Simulation summary

Task: estimate the r²SCAN+rVV10 result for trigonal C1 Ge2 Sn1 V2 (P3m1).
Answer: density of electronic states g(E) within roughly 0.2 eV on either side of the Fermi level 0.671 states/eV per atom

Task: estimate the GGA-PBEsol result for monoclinic Al1 In1 N6 Sc4 (C2/m) (uniaxial strain ε = +1% along [010]).
Answer: cell parameter a 5.454 angstrom, b lattice parameter 9.462 angstrom, cell length c 5.446 angstrom, density ρ 5.083 g/cc, average nearest-neighbor distance ⟨d_NN⟩ 2.166 angstrom and shortest N–neighbor distance in the first coordination shell 2.060 angstrom

Q: What does WC give for trigonal Cd1 Cu2 O3 (P3m1)?
A: The total magnetic moment per atom is 0.1 μB/atom.

Q: What does WC give for SnPtS4 (P3m1) (+1.6% biaxial strain in the (0001) plane, other dimensions held)?
A: The electron effective mass m* is 0.54 m_e.

Q: What does GGA-PBE give for rock-salt LaAs (Fm-3m) (remark: without LO-TO splitting)?
A: The maximum zone-center phonon frequency (no LO-TO splitting) is 129 1/cm.

Task: estimate the PBE+D3 result for 14H-SiC (P3m1) (+1.5% biaxial strain in the (10-10) plane, other dimensions held).
Answer: electron effective mass m* 0.47 m_e
Experimentally, unstrained SiC (α, wurtzite, P63mc) has an electron mass of 0.6 m_e.

Task: estimate the Stillinger-Weber (force field) result for trigonal Cd1 S5 Se1 Zn5 (P3m1) (+1.6% (101̄0) biaxial strain).
Answer: strain energy 4.337 meV/atom and ⟨σ_∥⟩ (tension positive) 1.994 GPa

Q: What does r²SCAN+D3(BJ) give for β-SiBr₄ (+1.5% axial strain along [001] at fixed cross-section)?
A: The average nearest-neighbor distance ⟨d_NN⟩ is 2.194 angstrom, the shortest Si–neighbor distance in the first coordination shell is 2.193 angstrom and the first-shell Si bond distance (max.) is 2.196 angstrom.

Q: What does GGA-PBE give for trigonal Ba1 Cd2 P2 (P3̄m1)?
A: The hole eff. mass (directional harmonic avg.) is 0.169 m_e.

Q: What does PET-OMat-S (machine-learned potential) give for Hf2Ti2CN3 (R3m) (remark: without LO-TO splitting)?
A: The maximum zone-center phonon frequency (no LO-TO splitting) is 644 1/cm.

Q: What does HSE06+D3(BJ) give for BiSbSeTe2 (P21/m) (+1.6% biaxial strain in the (010) plane)?
A: The computed E_g^dir is 0.630 eV.

Task: estimate the HSE06@PBE result for tetragonal Al2 La1 O6 Y1 (I4̄2m).
Answer: computed electronic band gap 5.5 eV

Q: What does GGA-PBEsol give for NaCl-type WN?
A: The formation energy is 0.1 eV per atom.
As measured, WN (phase not stated) has a formation enthalpy of -24 kJ/mol.

Task: estimate the LDA result for face-centered cubic Ni (at 4.5 GPa).
Answer: total magnetic moment per atom 0.6 μB/atom
As measured, Ni (Fm-3m) at ambient pressure has a saturation moment per atom of 0.62 μB (0 K).

Task: estimate the GGA-PBE result for ZrTi3Si3Ge (Pm).
Answer: density of electronic states g(E) within roughly 0.2 eV on either side of the Fermi level 0.315 states/eV per atom

Task: estimate the HSE06 result for LaYSc2O6 (Pm).
Answer: computed electronic band gap 4.7 eV

Task: estimate the LDA result for hexagonal Au5 Na1 (P6/mmm).
Answer: D(E_F) 0.227 states/eV per atom

Task: estimate the LDA result for rock-salt AgBr (Fm-3m) (at 4 GPa).
Answer: volume 21 Å3/atom
In the lab, AgBr (Fm-3m) at ambient pressure shows a volume of 24.07 Å³/atom (diffraction).

Q: What does GGA-PBEsol give for wurtzite InP (P63mc)?
A: The computed electronic band gap is 0.6 eV.
When InP (P63mc) is measured, the band gap is 1.42 eV (nanostructure, 300 K, photoluminescence).

Q: What does PET-OMat-S (machine-learned potential) give for orthorhombic Mo2 Si8 Ta1 W1 (Pmmm) ((100) in-plane biaxial strain of +1.5%, no out-of-plane cell relaxation)?
A: The strain energy is 8.924 meV/atom and the ⟨σ_∥⟩ (tension positive) is 6.678 GPa.

Task: estimate the GGA-PBE result for NiAs-type PtPb.
Answer: density of electronic states g(E) within roughly 0.2 eV on either side of the Fermi level 0.527 states/eV per atom, ħω_p (directional average) 6.395 eV, in-plane Drude plasma frequency 6.904 eV, c-axis Drude plasma frequency 5.228 eV, direction-averaged ρλ 10.32 10⁻¹⁶ Ω m² and ρλ perpendicular to the c-axis 9.186 10⁻¹⁶ Ω m²

Task: estimate the LAK result for In3Ga2P5 (I-4m2) (+2.4% uniaxial strain along [100]).
Answer: computed electronic band gap 1.5 eV

Task: estimate the WC result for hexagonal Al3 Hf2 Sc2 (P6/mmm) (remark: doubtful: it includes the strain energy of another functional's geometry).
Answer: formation energy -0.4 eV per atom

Q: What does r²SCAN give for trigonal Al3 As1 P1 Sb1 (P3m1)?
A: The second-order elastic constant C33 is 147.3 GPa, the second-order elastic constant C44 is 36.20 GPa, the Poisson's ratio (Hill) is 0.255, the empirically predicted hardness H_V is 6.269 GPa, the longitudinal sound velocity v_l (polycrystalline) is 5.973 km s⁻¹ and the transverse acoustic velocity v_T in polycrystalline form is 3.424 km s⁻¹.

Q: What does GGA-PBE give for an isolated sheet of Sb2 Te3 (strained +1% along both in-plane axes)?
A: The EA is 4.5 eV.

Task: estimate the r²SCAN result for an isolated sheet of Br2 Co1 Pd5.
Answer: total magnetic moment per atom 0.5 μB/atom

Q: What does r²SCAN give for η-Hf₃N₂ (R3̄m) (+2% (0001) biaxial strain)?
A: The volume is 14 Å3/atom.

Q: What does HSE06@PBE give for a sheet of WMoTe4 (+1.6% biaxial strain in its plane)?
A: The E_vac − E_VBM is 4.9 eV.

Q: What does LDA give for monoclinic Ga2 O4 Pb1 (Cc) (-1.5% (001) biaxial strain)?
A: The volume is 14 Å3/atom.
Measurements on unstrained Ga2 O4 Pb1 (P1) find a volume of 15.07 Å³/atom (diffraction).

Q: What does PBE+D3(BJ) give for orthorhombic Mo1 Nb1 Se8 W2 (Pmm2) (uniaxial strain ε = -3% along [001])?
A: The cell parameter a is 3.342 angstrom, the b lattice parameter is 12.69 angstrom, the cell length c is 5.575 angstrom, the density ρ is 8.347 g/cc, the average nearest-neighbor distance ⟨d_NN⟩ is 2.524 angstrom and the shortest Se–neighbor distance in the first coordination shell is 2.515 angstrom.

Task: estimate the GGA-PBEsol result for M'-YTaO₄ (P2/c) (uniaxial strain ε = -2% along [001]).
Answer: computed E_g^dir 4.355 eV
In the lab, unstrained YTaO4 (C2/c) shows an optical gap of 5.0 eV (single crystal, absorption edge from Tauc plots of polarized transmittance).

Task: estimate the LDA result for Cs3TaO8 (I-42m) (+1.5% biaxial strain in the (110) plane).
Answer: volume 17 Å3/atom